Computed values

formula, space group, case, theory, remark, result, measured
Hg6Si2O7, #12, -1% axial strain in the [010] direction, PBEsol, -, harmonic average of the effective mass of holes over crystal directions 0.747 m0, -
Pb2ZrTiO6 (PZT 50/50), #25, -, mBJ, -, calculated VBM–CBM gap 3.18 eV, -
ThCr2Si2-type BaCo2As2, #139, -, AM05, -, magnetic moment per atom 0.21 μ_B/atom, -
312 MAX phase Ti3C2Ge, -, -, MACE-MPA-0 (machine-learned potential), -, V/N 12.3 Å³ per atom, -
Cs3KAg2Sb2, #6, "under biaxial strain of +3% in the (001) plane, other dimensions fixed", PET-MAD-S 1.6 (machine-learned potential), -, strain-induced change in total energy 7.048 meV/atom; average in-plane stress (tensile positive) 0.883 GPa, -
TaSbSe5, #6, -, PBE0, -, calculated VBM–CBM gap 0.30 eV, -
Ca2N (dicalcium nitride), #166, pressure: 1.5 GPa, PBE, -, average DOS within approximately ±0.2 eV of the Fermi level 0.312 states/eV per atom; mean magnitude of the group velocity on the Fermi surface 4.444 10⁵ m/s; direction-averaged Drude plasma frequency 2.655 eV; intraband plasma energy for polarisation parallel to the basal plane 3.173 eV; c-axis unscreened plasma energy 1.010 eV; directionally averaged resistivity–mean free path product 31.14 10⁻¹⁶ Ω m², Ca2N (R-3m) at ambient pressure: plasma energy 2.78 eV (Drude-Lorentz fit to reflectivity)
zinc-blende GeC, F-43m, +1.2% uniaxial strain along [111], PBE, -, lowest optical-branch frequency at the BZ center (negative for an imaginary mode) 630.4 cm-1; ⟨ε∞⟩ 8.203; zero-frequency electronic refractive index (directional average) 2.864; birefringence (ne − no) 0.038, -
VSe2 (vanadium diselenide), -, "nanosheet, strained +1% along both in-plane axes", PBEsol, -, lowest optical-branch frequency at the BZ center (negative for an imaginary mode) 120.4 cm-1, -
CdHgS2, #160, -2.4% (0001) biaxial strain, PET-OMAD-S (machine-learned potential), -, strain-induced change in total energy 8.627 meV/atom; average in-plane stress (tensile positive) -2.273 GPa, -
Re2S3Se, #156, -, LDA, -, average DOS within approximately ±0.2 eV of the Fermi level 0.756 states/eV per atom, -
Ge4SeTe3, #12, -, PET-MAD-S 1.6 (machine-learned potential), -, lowest optical-branch frequency at the BZ center (negative for an imaginary mode) -111.1 cm-1, -
rocksalt indium nitride, #225, -, PBEsol, -, GH 105.8 GPa; Hill-averaged Young's modulus 265.8 GPa; total energy per atom referenced to the wurtzite (B4) structure 167.8 meV/atom; Hill-averaged Poisson ratio 0.256; vL (polycrystal) 6.140 km/s; transverse wave speed cT in a polycrystalline solid 3.516 km/s, -
ZnSnO3 (zinc metastannate), #155, "under biaxial strain of +2.4% in the (0001) plane, other dimensions fixed", PBE, -, average in-plane stress (tensile positive) 8.166 GPa, -
BaSrAu10, #191, +1.6% axial strain in the [0001] direction, r²SCAN, -, average DOS within approximately ±0.4 eV of the Fermi level 0.333 states/eV per atom, -
ThCoGa4, #63, -1.5% axial strain in the [001] direction, r²SCAN, -, V/N 17.6 Å³ per atom, -
MgZn3O4, Cm, +2.4% biaxial strain in the (100) plane, PBEsol, -, lowest optical-branch frequency at the BZ center (negative for an imaginary mode) 104.1 cm-1, -
NaLi3H8N4, #5, pressure: 1.5 GPa, PBEsol, -, lowest optical-branch frequency at the BZ center (negative for an imaginary mode) -87.56 cm-1, -
NbSiC2, #160, "[11-20], [1-100] shear strain component = +5.4%", PBE, -, average DOS within approximately ±0.2 eV of the Fermi level 0.473 states/eV per atom; mean magnitude of the group velocity on the Fermi surface 3.307 10⁵ m/s; strain-induced change in total energy 14.09 meV/atom; τ 6.729 GPa, -
Mg2CdZnO4, P4mm, +0.8% uniaxial strain along [110], PBEsol, without LO-TO splitting, ω_max(Γ) 567 cm-1, -
Zn3As2 (zinc arsenide), #224, pressure: 1.5 GPa, RPBE, -, V/N 21.0 Å³ per atom, Zn3As2 (Pn-3m) at ambient pressure: volume 19.61 Å³/atom (diffraction)
IrMnS4, P21/c, -, MACE-MPA-0 (machine-learned potential), -, V/N 14.4 Å³ per atom, -
FePt (iron platinum), #166, -, MEAM (force field), -, total energy with respect to the CsCl structure type -94.38 meV/atom, -
BaY2Zr, #187, -, PBE, doubtful: it includes the strain energy of another functional's geometry, E_f 0.25 eV per atom, -
BiTaTe4, #31, -, PBE+D3(BJ), -, unit-cell parameter a 3.863 Å; b-axis lattice constant 7.461 Å; c lattice constant 12.69 Å; volumetric mass density 8.174 g cm⁻³; average nearest-neighbor distance ⟨dNN⟩ 2.823 Å; distance from tellurium to the closest atom in its first coordination shell 2.708 Å, -
fluorite CdF2, Fm-3m, -4.5% uniaxial strain along [110], PET-OMat-S (machine-learned potential), -, V/N 13.7 Å³ per atom, unstrained CdF2 (Fm-3m): volume 13.03 Å³/atom (diffraction)
K4ZnBi2, #20, -, WC, -, E_f -0.37 eV per atom, -
orthorhombic potassium niobate, -, +2% axial strain in the [100] direction, LDA, -, strain-induced change in total energy 5.732 meV/atom; stress along the uniaxial loading direction (positive for tension) 7.257 GPa, -
W2Re2S5Se3, #156, -, PBE+D3(BJ), -, volumetric mass density 8.774 g cm⁻³; average nearest-neighbor distance ⟨dNN⟩ 2.447 Å; unit-cell parameter a 3.148 Å; c lattice constant 25.08 Å; mean bond length between the Re site and its 6 nearest neighbours 2.505 Å, -
Mg2CdZnS4, Pm, -, r²SCAN, -, harmonic average of the effective mass of holes over crystal directions 0.612 m0, -
Sn2SSe, #38, -, rev-vdW-DF2, -, E_f -0.52 eV per atom, -
Na2TaNbO6, #146, -, revPBE, -, conduction-band effective mass 0.62 m0, -